First-principles data

[derived from AMSET without the carriers' screening of phonons (r2SCAN's bands fitted to HSE06's, with spin-orbit coupling), and from the phonons' Boltzmann equation (r2SCAN+rVV10)] Cu2SiS3 [Cmc21]: peak p-type ZT at 600 K with the lattice thermal conductivity scaled from 300 K = 0.25
[r²SCAN] Cu2Zn [P-3m1], (01-12) surface: surface energy σ = 1.39 J m-2
[derived from displacements and Berry phases for the dielectric response (r2SCAN+U+rVV10)] MnWO4 [P2/c]: frequency of the softest polar mode = 150 cm^-1
[HSE] Li2MgGeTe4 [I-42m]: volume per atom = 30.8 Å^3/atom
[r²SCAN] Cs2SiAs2 [Ibam]: high-frequency dielectric constant ε∞ (r2SCAN) = 5.50
[r²SCAN] TaNb2C2 (10-1) surface [C2/c]: vacuum work function = 4.05 eV
[r²SCAN] CuSe2 [Pnnm]: D_calc = 6.26 g/cm³, decomposition energy ΔEd (compound minus competing phases) = 2 meV per atom, cohesive energy = 3.12 eV per atom, total density of states (TDOS) at EF = 0.47 per eV per atom
[r²SCAN] BaAu2S2 [I41/amd]: E_form = -1.10 eV per atom
[r²SCAN] Ta2W5 [I4/mmm]: D_calc = 18.55 g/cm³, decomposition energy ΔEd (compound minus competing phases) = 1 meV per atom, cohesive energy = 8.07 eV per atom, total density of states (TDOS) at EF = 0.34 per eV per atom
[r²SCAN] Hf3Cu4Si2 [P-62m]: bulk modulus K = 160 GPa
[r2SCAN+rVV10 with the gap of HSE06, with independent particles] BaHgS2 [Pmc21]: largest principal refractive index in the long-wavelength limit = 2.50, oscillator energy in the single-oscillator model of refractive index dispersion = 5.0 eV
[Boltzmann equation in the hybrid HSE06] AuInSe2 [I-42m]: coherence (tunnelling) conductivity normalised to total κL at 300 K (HSE06 + BTE) = 3.80 %, ratio of maximum to minimum directional lattice thermal conductivity at 300 K from the Boltzmann transport equation with HSE06 = 5.36, smallest principal value of the HSE06 BTE lattice thermal conductivity tensor at 300 K = 0.65 W/(m·K), phonon ⟨Γ/ω⟩ at 300 K (HSE06, BTE) = 1.68 %, average lattice thermal conductivity at 300 K (HSE06) = 2.54 W/(m·K)
[r2SCAN+DMFT at 600 K with a fixed double counting] FeGaGe [Fddd], double counting: fixed, kelvin: 600, wavelength: 633: Eg from paramagnetic DMFT optics = 0.0 eV, R(633 nm) from DMFT = 53 %, optical absorption coefficient α at λ = 633 nm (DMFT) = 56.8 per μm, ratio of DMFT to DFT optical spectral weight up to 0.5 eV = 86 %, DMFT solar absorptance of a flat metal surface = 44 %, visible light transmittance of a 10 nm metal film (DMFT) = 17 %
[harmonic phonons (r2SCAN+U+rVV10, with PBEsol+U's Born charges)] Ni3O(OH)4 [P-3m1]: minimum Γ-point optical phonon frequency using r2SCAN with a Hubbard U correction (imaginary modes negative) = 55 cm^-1, r2SCAN+U wavenumber of the highest optical mode at Γ excluding the non-analytical term = 3805 cm^-1, min ωph(q) over cell-doubling q (r2SCAN+U, < 0 if imaginary) = 33 cm^-1, r2SCAN+U most negative phonon frequency (0 if no imaginary modes) = -74 cm^-1, maximum phonon frequency ω_max calculated with r²SCAN+U = 3810 cm^-1
[r2SCAN+rVV10] AgCd2GaTe4 [I-42m]: lattice thermal conductivity along the a axis at 300 K from the Boltzmann transport equation with r2SCAN = 2.04 W/(m·K), BTE-calculated b-direction phonon thermal conductivity κph at 300 K in r2SCAN = 2.04 W/(m·K), lattice thermal conductivity along [001] at 300 K obtained by solving the BTE with r2SCAN force constants = 2.10 W/(m·K), phonon mean free path at 50% cumulative lattice thermal conductivity at 300 K (BTE, r2SCAN) = 86.9 nm, isotopically pure average lattice thermal conductivity at 300 K (r2SCAN, BTE) = 2.07 W/(m·K), four-phonon scattering fraction for heat-carrying modes at 300 K from the Boltzmann transport equation with r2SCAN = 27.0 %
[r²SCAN] CaZn2O3 (010) surface [Cmc21]: IP = 5.28 eV
[r2SCAN+rVV10] AlCl3 (aluminium chloride) [C2/m], (010) facet: surface energy σ = 0.28 J m-2
[r²SCAN] LiNbO3-type zinc metastannate: calculated E_gap = 2.00 eV [lab value: band gap = 3.4 eV]
[strained cells' levels (r2SCAN, without spin-orbit coupling)] perovskite cadmium metastannate: deformation potential constant E1 for electrons = 7.3 eV
[a photodiode's simulation (drift-diffusion, with HSE06's gap and AMSET on r2SCAN's bands)] Mg3V2O8 (magnesium orthovanadate) [Cmce]: PD bandwidth = 0.45 GHz, product of 3 dB bandwidth and QE = 0.45 GHz, photodiode saturation current density = 35.7 A/cm², quantum efficiency under 193 nm illumination = 100 %
[r²SCAN] Sr2Cu6As5 [I4/mmm]: volume per atom = 17.8 Å^3/atom
[r2SCAN+U] YCr2SbO8 [P21]: maximum local magnetic moment = 0.79 μB, μ_0M_s = 0.14 T, energetic preference for ferromagnetism over the lowest-lying alternative ordering = 3 meV per magnetic atom
[r²SCAN] Ca7Sn3N2 [Cmmm]: D_calc = 3.83 g/cm³, decomposition energy ΔEd (compound minus competing phases) = -39 meV per atom, cohesive energy = 3.78 eV per atom, total density of states (TDOS) at EF = 0.08 per eV per atom
[DD-r2SCANH] anti-bixbyite beryllium nitride: calculated E_gap = 5.60 eV [lab value: Be3N2 (Ia-3): band gap = 3.8 eV (film, ellipsometry)]